r2SCAN gives NiP (P63/mmc) a volume of 12.3 A^3/atom. When NiP (Pbca) is measured, the volume is 12.72 Å³/atom (diffraction).
r2SCAN gives TaNb3Fe4Ru4Al4 (P-43m) a volume of 13.7 A^3/atom.
r2SCAN+rVV10 gives Sr5Ir4As4Cl2F4 (I4/mmm) a volume of 18.8 A^3/atom.
r2SCAN predicts that Ba2Mo2O4(OH)F7 (P-1) has a volume of 13.9 A^3/atom.
r2SCAN+rVV10 predicts that Lu2S3 (R-3c) has a volume of 23.4 A^3/atom.
r2SCAN predicts that Hf2ZrTi2Os5Ir5Al5 (I-4m2) has a volume of 14.9 A^3/atom.
r2SCAN+rVV10 predicts that CsNaHf2Ta32Bi4 (P4mm) has a volume of 20.2 A^3/atom.
HSE06 predicts that Ga3TeS2 (Cmcm) has a volume of 27.9 A^3/atom.